r2SCAN+U run on triclinic Li2CuW2O8 in No. 2 finished: largest spin magnetic moment in an atom-centered sphere = 0.73 μ_B; vs measured: ordered moment 0.65 μB (for Cu, at 1.5 K, by neutron diffraction, on a polycrystal)
r2SCAN+rVV10 run on orthorhombic La2In3Bi3 in No. 47 finished: N(EF) = 0.45 per eV per atom